{"compound": "Au2Cu2TiS4", "space_group": "I-42m", "method": "DFT-PBEsol", "V/N [Å^3/atom]": 19}
{"compound": "PtGe3S4Se2Te2", "space_group": "P1", "method": "BEEF-vdW", "V/N [Å^3/atom]": 25}
{"compound": "TaTiC2", "space_group": "Pmmn", "method": "DFT-r2SCAN", "V/N [Å^3/atom]": 11}
{"compound": "SnSiO4", "space_group": "I-4", "method": "DFT-r2SCAN", "V/N [Å^3/atom]": 18}
{"compound": "Zn3S2Se", "space_group": "I-4m2", "method": "BLYP+D3(BJ)", "V/N [Å^3/atom]": 21}
{"compound": "Mg3CuGa3Ge2", "space_group": "P-62m", "method": "DFT (LDA)", "V/N [Å^3/atom]": 17}
{"compound": "Ag2CuSbS4", "space_group": "I-42m", "method": "DFT (LDA)", "V/N [Å^3/atom]": 21}
{"compound": "Ca3La2", "space_group": "R-3m", "system": "at 4 GPa", "method": "DFT-PBEsol", "V/N [Å^3/atom]": 33}
{"compound": "CaRhN", "space_group": "P4/mmm", "method": "optB88-vdW", "V/N [Å^3/atom]": 16}
{"compound": "SiGeC3", "space_group": "Cm", "method": "DFT-r2SCAN", "V/N [Å^3/atom]": 10}
{"compound": "CdHg4Se3Te2", "space_group": "Cm", "method": "SG4", "V/N [Å^3/atom]": 31}
{"compound": "Zn5S4Te", "space_group": "P3m1", "system": "-2% uniaxial strain along [1-100]", "method": "Stillinger-Weber (force field)", "V/N [Å^3/atom]": 22}
{"compound": "Al5P2SbAs2", "space_group": "C2", "method": "PET-MAD-S 1.6 (machine-learned potential)", "V/N [Å^3/atom]": 23}
{"compound": "InTlBi2", "space_group": "I-42d", "method": "DFT-HSE06", "V/N [Å^3/atom]": 40}
{"compound": "Cs2SnHgBr6", "space_group": "R-3", "system": "+2.4% biaxial strain in the (0001) plane", "method": "DFT-HSE06", "V/N [Å^3/atom]": 38}
{"compound": "LaAg3Si", "space_group": "I4mm", "method": "r2SCAN+SOC", "V/N [Å^3/atom]": 21}
{"compound": "CdSnZn2Te4", "space_group": "I-4", "system": "+0.75% uniaxial strain along [001]", "method": "DFT (LDA)", "V/N [Å^3/atom]": 32}
{"compound": "Al2Pd3Zn", "space_group": "P4/mmm", "method": "DFT-PBEsol", "V/N [Å^3/atom]": 14}
{"compound": "Nb2Ni2SiGe", "space_group": "Imma", "method": "DFT (LDA)", "V/N [Å^3/atom]": 13}
{"compound": "B82-Zr2Al", "space_group": "P63/mmc", "method": "rev-vdW-DF2", "V/N [Å^3/atom]": 20}
{"compound": "c-BN", "system": "-1.2% uniaxial strain along [001]", "method": "DFT-PBEsol", "V/N [Å^3/atom]": 6, "observed": "unstrained BN (F-43m): volume 5.91 Å³/atom (diffraction)"}
{"compound": "Sn2Si3", "space_group": "Imm2", "method": "HISS", "V/N [Å^3/atom]": 25}
{"compound": "chalcopyrite MgSiAs2", "system": "-3% biaxial strain in the (001) plane", "method": "B3PW91", "V/N [Å^3/atom]": 23}
{"compound": "CuAlSe2", "space_group": "P42/m", "method": "DFT-PBEsol", "V/N [Å^3/atom]": 25, "observed": "CuAlSe2 (I-42d): volume 21.54 Å³/atom (diffraction)"}